Calculated properties

* Sc2Ni2Sn (P4/mbm, tetragonal): GGA-PBE a-axis lattice constant 7.125 Å, lattice constant c 3.366 Å [lab value: a = 7.093, c = 3.38 Å (diffraction)]
* Nb: GGA-PBEsol a-axis lattice constant 3.266 Å, mass per unit volume 8.853 g/cc, average nearest-neighbour interatomic distance 2.829 Å [lab value: a = 3.301 Å (cubic), density 8.6 g/cm³ (bcc, 293 K)]
* TiNb2TaC4 (P2/m, monoclinic): r2SCAN meta-GGA a-axis lattice constant 5.438 Å, b 3.141 Å, lattice constant c 5.450 Å, mass per unit volume 8.755 g/cc, average nearest-neighbour interatomic distance 2.212 Å, ∠(a, c) of the conventional cell 109.5 degrees
* TiTaRu2 (P4/mmm, tetragonal): GGA-PBE a-axis lattice constant 3.104 Å, lattice constant c 6.338 Å, mass per unit volume 11.72 g/cc, average nearest-neighbour interatomic distance 2.691 Å